Calculated properties

| Formula | Space group | experimental value | Method | Remark | Result |
|---|---|---|---|---|---|
| rhombohedral GePb5C2 | R3m | - | PET-MAD-S 1.6 (machine-learned potential) | - | elastic stiffness coefficient c44 1.03 GPa |
| Au | Fm-3m | C44 = 42.4 GPa (single crystal, 300 K) | r²SCAN | - | elastic stiffness coefficient c44 26.06 GPa |
| rock-salt ZrC | Fm-3m | C44 = 160 GPa (rock salt (B1)), Poisson's ratio = 0.2 (face-centred cubic), longitudinal speed of sound = 8.24 km/s (298 K), Debye temperature = 617 K (NaCl type, 298 K, diffraction, X-ray Debye-Waller factors) | GGA-PBE | - | elastic stiffness coefficient c44 152.5 GPa; Poisson's ratio (Hill) 0.207; vL (polycrystal) 8.190 km s⁻¹; transverse sound velocity vt of the polycrystalline aggregate 4.978 km s⁻¹; ΘD (elastic) 694.8 K |
| trigonal NbSi4C5 | P3m1 | - | PET-MAD-S 1.6 (machine-learned potential) | - | elastic stiffness coefficient c44 84.90 GPa |
| tetragonal BaSr2Hf3O9 | P4/mmm | - | SevenNet-0 (machine-learned potential) | - | elastic stiffness coefficient c44 81.97 GPa; Poisson's ratio (Hill) 0.257; vL (polycrystal) 6.210 km s⁻¹; transverse sound velocity vt of the polycrystalline aggregate 3.554 km s⁻¹; ΘD (elastic) 483.1 K |
| trigonal VWTaC3 | P3m1 | - | PET-OMAD-S (machine-learned potential) | - | elastic stiffness coefficient c44 199.4 GPa; Poisson's ratio (Hill) 0.291; vL (polycrystal) 6.466 km s⁻¹; transverse sound velocity vt of the polycrystalline aggregate 3.510 km s⁻¹; ΘD (elastic) 541.0 K |
| rhombohedral ScSbSe2Te | R3m | - | SevenNet-0+D3(BJ) (machine-learned potential) | - | elastic stiffness coefficient c44 15.47 GPa; Poisson's ratio (Hill) 0.317 |
| Cs2BiPb3 | R-3m | - | SevenNet-l3i5 (machine-learned potential) | - | elastic stiffness coefficient c44 6.71 GPa; Poisson's ratio (Hill) 0.362; vL (polycrystal) 2.121 km s⁻¹; transverse sound velocity vt of the polycrystalline aggregate 0.986 km s⁻¹; ΘD (elastic) 96.85 K |
| rutile hafnium oxide | P4_2/mnm | - | PET-MAD-S 1.6 (machine-learned potential) | - | elastic stiffness coefficient c44 109.2 GPa |
| trigonal Ga3AlSb4 | P3m1 | - | GGA-PBE | doubtful | elastic stiffness coefficient c44 21.14 GPa; Poisson's ratio (Hill) 0.269; empirical Vickers hardness estimate 3.713 GPa; vL (polycrystal) 3.953 km s⁻¹; transverse sound velocity vt of the polycrystalline aggregate 2.221 km s⁻¹; ΘD (elastic) 236.5 K |
| Li2PtIn | F-43m | - | r²SCAN | - | elastic stiffness coefficient c44 47.31 GPa; Poisson's ratio (Hill) 0.361 |
| P2Se3 | R-3m | - | PBE+D3(BJ) | - | elastic stiffness coefficient c44 25.11 GPa; Poisson's ratio (Hill) 0.215; vL (polycrystal) 4.322 km s⁻¹; transverse sound velocity vt of the polycrystalline aggregate 2.603 km s⁻¹; ΘD (elastic) 315.1 K |
| trigonal Cd3ZnTe4 | P3m1 | - | Stillinger-Weber (force field) | - | elastic stiffness coefficient c44 17.02 GPa |
| tetragonal In2SbAs | P-4m2 | - | GGA-PBE | - | elastic stiffness coefficient c44 27.86 GPa; Poisson's ratio (Hill) 0.280; empirical Vickers hardness estimate 3.265 GPa; vL (polycrystal) 3.632 km s⁻¹; transverse sound velocity vt of the polycrystalline aggregate 2.008 km s⁻¹; ΘD (elastic) 207.7 K |
| rhombohedral KSbO2 | R-3m | - | GGA-PBEsol | - | elastic stiffness coefficient c44 35.17 GPa; Poisson's ratio (Hill) 0.289; vL (polycrystal) 5.159 km s⁻¹; transverse sound velocity vt of the polycrystalline aggregate 2.812 km s⁻¹; ΘD (elastic) 367.8 K |
| trigonal ScGaN2 | P3m1 | - | SevenNet-0 (machine-learned potential) | - | elastic stiffness coefficient c44 47.75 GPa |
| rhombohedral ScAl3O6 | R3 | - | SevenNet-l3i5 (machine-learned potential) | - | elastic stiffness coefficient c44 107.6 GPa; Poisson's ratio (Hill) 0.273; vL (polycrystal) 9.584 km s⁻¹; transverse sound velocity vt of the polycrystalline aggregate 5.352 km s⁻¹; ΘD (elastic) 838.7 K |
| rhombohedral PdCoOS | R3m | - | SevenNet-l3i5 (machine-learned potential) | - | elastic stiffness coefficient c44 15.10 GPa; Poisson's ratio (Hill) 0.392; vL (polycrystal) 5.268 km s⁻¹; transverse sound velocity vt of the polycrystalline aggregate 2.222 km s⁻¹; ΘD (elastic) 316.2 K |
| rhombohedral CaBe3O8 | R-3 | - | SevenNet-l3i5 (machine-learned potential) | - | elastic stiffness coefficient c44 114.2 GPa; Poisson's ratio (Hill) 0.428; vL (polycrystal) 16.19 km s⁻¹; transverse sound velocity vt of the polycrystalline aggregate 5.734 km s⁻¹; ΘD (elastic) 1015 K |
| trigonal Zn3STe2 | P-3m1 | - | PET-OMAD-S (machine-learned potential) | - | elastic stiffness coefficient c44 35.76 GPa |
| tetragonal Mg3S2Se | I-4m2 | - | PET-MAD-S 1.6 (machine-learned potential) | - | elastic stiffness coefficient c44 28.94 GPa; Poisson's ratio (Hill) 0.338; vL (polycrystal) 5.661 km s⁻¹; transverse sound velocity vt of the polycrystalline aggregate 2.800 km s⁻¹; ΘD (elastic) 325.0 K |
| trigonal HfZrVN3 | P-3m1 | - | MACE-MPA-0 (machine-learned potential) | - | elastic stiffness coefficient c44 126.5 GPa; Poisson's ratio (Hill) 0.304; vL (polycrystal) 6.622 km s⁻¹; transverse sound velocity vt of the polycrystalline aggregate 3.513 km s⁻¹; ΘD (elastic) 527.4 K |
| rhombohedral TaNb3CO3 | R3m | - | MACE-MPA-0 (machine-learned potential) | - | elastic stiffness coefficient c44 47.84 GPa |
| tetragonal Mn2PtZn | P4mm | - | MACE-MPA-0 (machine-learned potential) | not the ground state; doubtful: it relaxed to a cell whose proportions differ from the given one's by over 8% | elastic stiffness coefficient c44 101.6 GPa; Poisson's ratio (Hill) 0.333; vL (polycrystal) 3.857 km s⁻¹; transverse sound velocity vt of the polycrystalline aggregate 1.929 km s⁻¹; ΘD (elastic) 270.5 K |